* monoclinic TiSi2O6 (C2): DFT (PBE) computed band gap 4.12 eV
* monoclinic Ni3CoSi8 (C2/m), +1.5% biaxial strain in the (010) plane: revPBE density of states within about 0.4 eV of the Fermi level 0.227 states/eV per atom
* orthorhombic Sn2CuAg5 (Pmm2), +1% uniaxial strain along [010], other dimensions held: PW91 density of states within about 0.2 eV of the Fermi level 0.287 states/eV per atom
* tungstenite (WS2) (P6_3/mmc): GW (G0W0 from PBE) computed band gap 1.47 eV; vs lab value: band gap = 1.3 eV (approximate)
* trigonal ordered Hg0.5Zn0.5Se (P3m1): DFT (PBE) (remark: without LO-TO splitting) top optical phonon 207 cm-1
* hexagonal Hf2N2S (P6_3/mmc), -4.5% biaxial strain in the (0001) plane: DFT (PBEsol) (remark: without LO-TO splitting) top optical phonon 715 cm-1
* tetragonal Al3Rh (P4/mmm): PET-OMat-S (machine-learned potential) (remark: without LO-TO splitting) top optical phonon 302 cm-1
* high quartz (SiO2), +3% biaxial strain in the (11-20) plane, other dimensions held: hybrid DFT (HSE06) computed smallest direct gap 7.424 eV; vs lab value: unstrained SiO2 (P42/mnm): optical gap = 8.75 eV (single crystal, 290 K, optical absorption threshold)
* TaHfN2 (P4/mmm): WC computed band gap 0.00 eV
* hexagonal Hf3Si3N8 (P-6): PET-OMAD-S (machine-learned potential) (remark: without LO-TO splitting) top optical phonon 955 cm-1
* triclinic Mn3Rb4O6 (P-1): PBE+U energy of formation -1.77 eV/atom
* orthorhombic MnTiSi2 (Pmn2_1): DFT (r2SCAN) net moment 0.47 μB/atom
* ordered W0.5Mo0.5O3, isolated sheet: HSE06@PBE computed smallest direct gap 3.860 eV
* monoclinic Ni2CoIrSi4 (Pm): BLYP (remark: doubtful: it includes the strain energy of another functional's geometry) energy of formation -0.31 eV/atom
* SnZrS4 (P-3m1): AM05 mean electron mass 0.48 m_e
* Sr2Bi (I4/mmm): CHGNet 0.3.0 (machine-learned potential) volume 41.0 Å³/atom; vs lab value: volume = 36.98 Å³/atom (diffraction)
* hexagonal ordered Ta0.5Nb0.5C (P-6m2): PET-OMat-S (machine-learned potential) elastic constant C44 59.74 GPa, Poisson's ratio (Hill average) 0.328, longitudinal speed of sound in a polycrystal 6.244 km/s, transverse speed of sound in a polycrystal 3.157 km/s, elastic Debye temperature 464.4 K
* NaBiO2 (R-3m): DFT (PBE) lowest optical phonon at the zone centre (negative if imaginary) -114.9 cm⁻¹
* 2H-Si0.5Ge0.5: Tersoff (force field) shear modulus (Hill average) 56.95 GPa, Young's modulus (Hill average) 140.1 GPa, energy relative to the I-4m2 structure 1.37 meV/atom, Poisson's ratio (Hill average) 0.230, Vickers hardness (empirical estimate) 8.599 GPa, longitudinal speed of sound in a polycrystal 6.425 km/s
* trigonal Co3Cu2Ru (P3m1): DFT (PBE) density 9.442 g/cm³, mean distance to the nearest neighbour 2.503 Å, lattice constant a 2.574 Å, lattice constant c 12.41 Å, mean distance from the Cu site to its 12 nearest neighbours 2.590 Å
* trigonal Si3Ge2Sn (P3m1), +1% uniaxial strain along [0001], other dimensions held: CHGNet 0.3.0 (machine-learned potential) energy relative to the unstrained cell 0.532 meV/atom, uniaxial stress, positive in tension 0.717 GPa
* ilmenite-type MgGeO3 (R-3), +1.5% uniaxial strain along [11-20]: PET-MAD-S 1.6 (machine-learned potential) energy relative to the unstrained cell 2.039 meV/atom, uniaxial stress, positive in tension 4.518 GPa
* tetragonal NbAlO4 (P-4m2): MACE-MPA-0+D3(BJ) (machine-learned potential) energy of formation -2.76 eV/atom
* rhombohedral Al2Hg3S6 (R3): DFT (PBE) mean electron mass 0.20 m_e